At the PBE+D3(BJ) level, a two-dimensional (2D) nanosheet of GeS2Se2Sn (remark: doubtful) shows an E_vac − E_VBM of 5.8 eV.
At the DFT-PBEsol level, cubic perovskite BaO3Zr (-1% biaxial strain in the (110) plane) shows a crystallographic density Dx of 6.323 g/cm3, a mean NN distance of 2.253 Å, a shortest bond length from Zr to its first coordination sphere of 2.074 Å, a largest Zr–ligand distance in the first coordination shell of 2.092 Å and a perpendicular strain ε⊥ along the (110) normal of 0.694 %. As measured, unstrained BaO3Zr (Pm-3m) has a density of 6.26 g/cm³ (pycnometry).
According to RPBE, Li6NbAsO8 (P2) (+2% uniaxial strain along [010]) has a CBM effective mass of 1.49 m_0.
According to DFT (LDA), MoS4Zr (P-6m2) (-0.8% biaxial strain in the (0001) plane) has a wavenumber of the lowest-lying optical phonon at the Brillouin zone centre (negative if imaginary) of 25.99 cm^-1.
At the PET-MAD-S 1.6 (machine-learned potential) level, ordered AlAs0.8Sb0.2 (I-4m2) (+1% biaxial strain in the (001) plane, other dimensions held) shows a strain energy per atom of 2.128 meV/atom and a mean biaxial stress (tension positive) of 1.384 GPa.
According to DFT-PBE, Al2Ti (I4/mmm) has a volume of 16 A^3/atom. When Al2Ti (Cmmm) is measured, the volume is 16.09 Å³/atom (diffraction).
According to MACE-MPA-0 (machine-learned potential), Co3Ru2Ta (P3m1) (remark: without LO-TO splitting) has a highest Γ-point phonon frequency of 249 cm^-1.
At the DFT-PBE level, Al2BLa (P6_222) (+1% uniaxial strain along [11-20]) shows a volume of 19 A^3/atom.
At the DFT-PBE level, Ba2O6SnTi (Amm2) (+2% uniaxial strain along [001], other dimensions held) shows a strain energy per atom of 2.919 meV/atom and a uniaxial stress (+ tensile, − compressive) of 3.604 GPa.
According to DFT-PBE, KBBF (BBe2F2KO3) (-1.5% biaxial strain in the (0001) plane) has a CBM effective mass of 0.59 m_0.
At the HSE06@PBE level, HfS4Sn (P-3m1) shows a calculated E_gap of 1.9 eV.
According to rVV10, B6Ca (Pm-3m) (+2.4% biaxial strain in the (110) plane, other dimensions held) has a strain energy per atom of 12.42 meV/atom and a mean biaxial stress (tension positive) of 7.704 GPa.
At the DFT (LDA) level, SrFe2OS2 (Pmmn) shows a maximum local spin moment of 2.771 μ_B. In the lab, it shows an ordered moment of 3.31 μB (for Fe, 10 K, neutron powder diffraction).
At the DFT-PBE level, AlB2N3 (Imm2) (+0.75% shear strain between [010] and [001]) shows a mean NN distance of 1.621 Å, a shortest bond length from B to its first coordination sphere of 1.573 Å and a largest B–ligand distance in the first coordination shell of 1.644 Å.
According to DFT-PBEsol, TiTaNb2Co8 (R3m) (-1.5% biaxial strain in the (0001) plane) has a near-Fermi-level density of states (DOS, window half-width ≈ 0.4 eV) of 1.407 states/eV per atom, a strain energy per atom of 9.272 meV/atom and a mean biaxial stress (tension positive) of -8.109 GPa.
According to DFT-PBEsol, Ru (-1% biaxial strain in the (0001) plane) has an a-axis lattice constant of 2.661 Å, a cell parameter along the c axis of 4.272 Å, a crystallographic density Dx of 12.81 g/cm3, a mean NN distance of 2.631 Å, a shortest bond length from Ru to its first coordination sphere of 2.631 Å and a largest Ru–ligand distance in the first coordination shell of 2.661 Å. In experiments on unstrained Ru (hcp, P63/mmc), a = 2.71, c = 4.28 Å (298 K) and the density is 12.41 g/cm³ (298 K, uncertain).